First-principles data

tin dioxide [No. 152] by LDA → energy relative to the P3221 structure 0.00 meV/atom
rock-salt zinc oxide [No. 225] by CHGNet 0.3.0 (machine-learned potential) → shear modulus (Hill average) 41.40 GPa, Young's modulus (Hill average) 114.0 GPa, elastic constant C11 185.5 GPa, elastic constant C12 139.4 GPa, elastic constant C44 61.18 GPa, Poisson's ratio (Hill average) 0.377 [experimental value: ZnO (P63mc): Young's modulus 116 GPa (ceramic, 298 K, 1.8% porosity); ZnO (hexagonal, P63mc): shear modulus 45 GPa (polycrystal, 293 K), Poisson's ratio 0.358 (293 K, polycrystal average from single-crystal data)]
defect chalcopyrite CdGa2S4 [I-4], +3% uniaxial strain along [100], other dimensions held by HSE06@PBE → computed band gap 3.1 eV [experimental value: unstrained CdGa2S4 (I-4): band gap 3.44 eV]
rock-salt potassium fluoride, (001) in-plane biaxial strain of +0.8% by r2SCAN → energy relative to the unstrained cell 0.269 meV/atom, mean in-plane stress, positive in tension 0.671 GPa
Mo2SeTe3 [P3m1], -3% uniaxial strain along [0001] by rev-vdW-DF2 → volume 23 Å³/atom
Sc₂Ru₃Cu₃C₂ [No. 47] by PBE → density 7.642 g/cm³, mean distance to the nearest neighbour 2.161 Å, lattice constant a 4.075 Å, lattice constant b 4.094 Å, lattice constant c 7.915 Å
TiSnSe4, sheet, +1.6% biaxial strain in its plane by PBE (remark: doubtful) → density of states within about 0.2 eV of the Fermi level 0.210 states/eV per atom
ordered In₀.₅Al₀.₅Sb [No. 160], under biaxial strain of +1.5% in the (0001) plane, other dimensions fixed by MACE-MPA-0 (machine-learned potential) → energy relative to the unstrained cell 4.757 meV/atom, mean in-plane stress, positive in tension 1.491 GPa
SnGeSb4Te8, sheet, +2% biaxial strain in its plane by LDA → electron effective mass 0.10 m_e
In2GaAlO6 [R3], +3% biaxial strain in the (0001) plane by r2SCAN+D4 → computed band gap 2.5 eV
Ti4VCN4 [Immm] by PBE → density of states within about 0.2 eV of the Fermi level 0.474 states/eV per atom
orthorhombic tridymite (silica) [No. 20] by PBE → static dielectric constant 4 [experimental value: SiO2 (phase not stated): static permittivity 3.9]
ordered ScGa₀.₅Al₀.₅O₃ [No. 8] by SevenNet-l3i5+D3(BJ) (machine-learned potential) → volume 11 Å³/atom
zinc-blende silver chloride, [110] axis strained uniaxially by +1% by GW (G0W0 from PBE) → computed band gap 2.8 eV [experimental value: unstrained AgCl (Fm-3m): band gap 3.0 eV]
SiPd [No. 119] by PBEsol → volume 15 Å³/atom [experimental value: SiPd (Pnma): volume 14.51 Å³/atom (diffraction)]
InGa2PAs2 [P3m1], -3.6% uniaxial strain along [1-100] by CHGNet 0.3.0 (machine-learned potential) → volume 24 Å³/atom